DFT results

Task: estimate the PBEsol result for Nb4Mo8IrRh3 (space group Cm, monoclinic) (+3% (001) biaxial strain).
Answer: V/N 16.2 Å³ per atom

Q: What does MS0 give for anatase TiO2 (space group I41/amd) (-1.5% uniaxial strain along [100])?
A: The V/N is 11.5 Å³ per atom.
When unstrained TiO2 (I41/amd) is measured, the volume is 11.36 Å³/atom (diffraction).